First-principles data

Within PBEsol, Ag2CuAu3 (P3m1) is found to have an atomic volume of 16 Å3/atom. Within HSE06, Mg3HgZn4S8 (P3m1) is found to have an atomic volume of 22 Å3/atom. Hg5BeS3Se3 (P3m1) was studied in PBE0, where its theoretical VBM–CBM gap equals 0.9 eV. Within PBEsol, rock-salt potassium bromide (Fm-3m) (-1.5% uniaxial strain along [111]) is found to have a min. optical phonon freq. at Γ (imag. as negative) of 112.2 cm-1, a mean high-frequency relative permittivity of 2.621, an isotropically averaged refractive index n(λ → ∞) of 1.619 and an optical birefringence (extraordinary minus ordinary) of -0.002. Experiment gives unstrained KBr (NaCl type, Fm-3m) an electronic permittivity of 2.33 and a refractive index of 1.559 (at 589 nm, 291 K). Within v2-sregTM, ScAg3As2O8 (C2/m) (remark: doubtful) is found to have a harmonic average of the effective mass of holes over crystal directions of 3.687 m_0. CO2 (Pa-3) (at 1 GPa) was studied in rVV10, where its atomic volume equals 13 Å3/atom. In experiments on CO2 (Pa-3) at ambient pressure, the volume is 14.82 Å³/atom (150 K, diffraction). Within r2SCAN, AgCuAu2Sn2 (Immm) (-2% uniaxial strain along [100]) is found to have a largest Cu–ligand distance in the first coordination shell of 3.082 angstrom and an average transverse strain of 0.836 %. Within PBEsol, P3-NaVS2 (-1% uniaxial strain along [11-20]) (remark: not the ground state) is found to have a theoretical VBM–CBM gap of 0.0 eV. AlBiS (Cmc21) was studied in HSE06 (remark: doubtful: it includes the strain energy of another functional's geometry), where its formation enthalpy equals -0.6 eV per atom. SiGe8C (R3m) was studied in r2SCAN, where its atomic volume equals 20 Å3/atom. MgIrLi2 (P4/mmm) was studied in PET-MAD-S 1.6 (machine-learned potential) (remark: without LO-TO splitting), where its top zone-centre optical mode equals 481 cm-1. Within PET-OMat-S (machine-learned potential), TlRhSe2 (R-3m) (on the lattice of KRhSe2) is found to have a compression modulus of 43 GPa.